HSE06 gives CaMnF5 (space group C2/c, no. 15) (remark: not the ground state; doubtful) a calculated largest Eg near the Fermi energy of 3.013 eV.

MVS predicts that Cd3Zn4Te7 (space group R3m, no. 160) has a calculated largest Eg near the Fermi energy of 2.382 eV and a calculated gap between the highest occupied and lowest unoccupied levels of 2.382 eV.

mBJ gives orthorhombic KCNS a calculated largest Eg near the Fermi energy of 5.384 eV and a calculated gap between the highest occupied and lowest unoccupied levels of 5.384 eV.

r2SCAN gives Sb substituting for Bi in BiTaO4 (space group Pnc2) (1 in 4) a calculated largest Eg near the Fermi energy of 3.205 eV and a calculated gap between the highest occupied and lowest unoccupied levels of 3.205 eV. Measurements on undoped BiTaO4 (phase not stated) find a band gap of 2.7 eV.

HSE06 predicts that MgCdHg6Se8 (space group Amm2, no. 38) has a calculated largest Eg near the Fermi energy of 0.372 eV and a calculated gap between the highest occupied and lowest unoccupied levels of 0.372 eV.

LDA gives Zn4SSe2Te (space group Amm2, no. 38) a calculated largest Eg near the Fermi energy of 0.381 eV and a calculated gap between the highest occupied and lowest unoccupied levels of 0.381 eV.

AK13 gives Ag2CdZn3Ga2S8 (space group P1) a calculated largest Eg near the Fermi energy of 2.858 eV and a calculated gap between the highest occupied and lowest unoccupied levels of 2.858 eV.

HSE06+D3(BJ) gives a sulfur substitutional on tellurium (S(Te)) (site 1 of 4) in In7GaTe4Se4 (space group Pm, no. 6) (1 in 8) a calculated largest Eg near the Fermi energy of 0.904 eV and a calculated gap between the highest occupied and lowest unoccupied levels of 0.904 eV.

HISS gives a neutral fluorine vacancy (Vac(F)) in MnVP2O8F2 (space group P-1, no. 2) (28-atom cell) (remark: doubtful) a calculated largest Eg near the Fermi energy of 2.197 eV.

mTASK gives ScGaAlN3 (space group P63mc) a calculated largest Eg near the Fermi energy of 4.300 eV and a calculated gap between the highest occupied and lowest unoccupied levels of 4.300 eV.

DD-RSH-CAM predicts that trilithium tantalate (Li3TaO4) (space group P2/c, no. 13) has a calculated largest Eg near the Fermi energy of 7.519 eV and a calculated gap between the highest occupied and lowest unoccupied levels of 7.519 eV. Measurements on Li3TaO4 (alloy, Fm-3m) find a band gap of 4.65 eV.

DSH gives S substituting for O (site 2 of 2) in Na2TiTeO6 (space group R3) (1 in 18) a calculated largest Eg near the Fermi energy of 4.689 eV and a calculated gap between the highest occupied and lowest unoccupied levels of 4.689 eV.

DD-r2SCANH gives O substituting for N (site 3 of 3) in B3N2P (space group C222) (1 in 8) a calculated largest Eg near the Fermi energy of 2.118 eV, a calculated gap between the highest occupied and lowest unoccupied levels of 2.118 eV, a total magnetization of the cell of 1 μ_B and a highest spin magnetic moment among all atomic sites of 0.125 μ_B.

r2SCAN+rVV10 predicts that a tin substitutional on germanium (Sn(Ge)) in orthorhombic germanium(II) sulfide (space group Pnma, no. 62) (1 in 16) has a calculated largest Eg near the Fermi energy of 1.304 eV and a calculated gap between the highest occupied and lowest unoccupied levels of 1.304 eV. In experiments on undoped GeS (B16, Pnma), the band gap is 1.77 eV.

r2SCAN+rVV10 gives melilite-type Sr2MnGe2OS6 (remark: not the ground state) a calculated largest Eg near the Fermi energy of 1.967 eV and a calculated gap between the highest occupied and lowest unoccupied levels of 1.967 eV. Experimentally, it has a band gap of 3.51 eV (optical).

Hartree-Fock gives Cr substituting for Mg in zinc-blende MgSe (space group F-43m) (3.7% Cr) (remark: doubtful: differences from other cells or methods may come from unequal k-meshes, smearings or other settings) a calculated largest Eg near the Fermi energy of 9.710 eV and a calculated gap between the highest occupied and lowest unoccupied levels of 9.710 eV. In the lab, undoped MgSe (zinc blende, F-43m) shows a band gap of 4.05 eV (300 K).

WC predicts that potassium tantalum oxide (KTaO3) (space group Pm-3m, no. 221) has a calculated largest Eg near the Fermi energy of 2.153 eV and a calculated gap between the highest occupied and lowest unoccupied levels of 2.153 eV. Experiment gives it a band gap of 3.6 eV (n-type).

r2SCAN gives a neutral Sn-on-Ge antisite (site 1 of 3) in Si6Ge5Sn (space group P-4m2) (24-atom cell) a calculated largest Eg near the Fermi energy of 0.330 eV and a calculated gap between the highest occupied and lowest unoccupied levels of 0.330 eV.

r2SCAN+D3(BJ) predicts that an indium substitutional on molybdenum (In(Mo)) in wolframite-type magnesium molybdate (1 in 4) (remark: doubtful) has a calculated largest Eg near the Fermi energy of 1.640 eV. Experiment gives undoped MgMoO4 (C2/m) a band gap of 4.97 eV (single crystal, optical absorption edge).

HISS gives a lead substitutional on gallium (Pb(Ga)) in In6Ga2PtO8 (space group Fm-3m, no. 225) (1 in 4) a calculated largest Eg near the Fermi energy of 2.586 eV, a calculated gap between the highest occupied and lowest unoccupied levels of 0.000 eV, a total magnetization of the cell of 1 μ_B and a highest spin magnetic moment among all atomic sites of 0.047 μ_B.

r2SCAN+rVV10 predicts that Bi substituting for Zr in Pb3Zr2TiO9 (space group Cm) (1 in 6) has a calculated largest Eg near the Fermi energy of 1.770 eV and a calculated gap between the highest occupied and lowest unoccupied levels of 0.501 eV.

HSE06 gives a neutral oxygen vacancy (V(O)) (next to 2 Ge and 1 Pd) in a sheet of Pd2GeO6 (27-atom cell) a calculated largest Eg near the Fermi energy of 1.902 eV and a calculated gap between the highest occupied and lowest unoccupied levels of 1.902 eV.

HSE06+D3(BJ) predicts that Sn substituting for In (site 4 of 6) in In3GaSe2S2 (space group P3m1) (1 in 18) has a calculated largest Eg near the Fermi energy of 0.913 eV, a calculated gap between the highest occupied and lowest unoccupied levels of 0.038 eV and a highest spin magnetic moment among all atomic sites of 0.155 μ_B.

B1WC gives a lithium substitutional on gallium (Li(Ga)) (site 2 of 3) in Ga7Te10 (space group R32, no. 155) (1 in 14) a calculated largest Eg near the Fermi energy of 1.858 eV and a calculated gap between the highest occupied and lowest unoccupied levels of 1.858 eV.